Simulation summary

With GLLB-SC, we obtain for GeC [P63/mmc] a calculated minimum direct energy gap of 1.625 eV.

With HSE03, we obtain for CuMnO2 [P-1] (at 4.5 GPa) a calculated VBM–CBM gap of 1.96 eV.

Calculations on W₂S₃Se [#156] with GFN1-xTB (tight binding) yield a cell volume per atom of 17.4 Å³ per atom.

Calculations on SrMgTe₂ [#123] with r2SCAN meta-GGA yield a calculated VBM–CBM gap of 0.50 eV.

Calculations on Sn3SO6 [P21/m] with mBJ (remark: doubtful) yield an electron band mass of 3.01 m0.

Calculations on AlB₃As₄ [#25] with GFN1-xTB (tight binding) yield a cell volume per atom of 17.8 Å³ per atom.

With PET-OMat-S (machine-learned potential), we obtain for PrFeS₃ [#221] a polycrystalline shear modulus in the Voigt-Reuss-Hill approximation of 22.27 GPa, an isotropic Young's modulus in the Voigt–Reuss–Hill (VRH) scheme of 61.44 GPa, an elastic constant C11 of 124.6 GPa, an elastic constant C12 of 64.76 GPa and an elastic constant C44 of 18.26 GPa.

With WC, we obtain for HfSiO₄ [#187] a cell volume per atom of 23.3 Å³ per atom. In experiments on HfSiO4 (I41/amd), the volume is 10.73 Å³/atom (diffraction).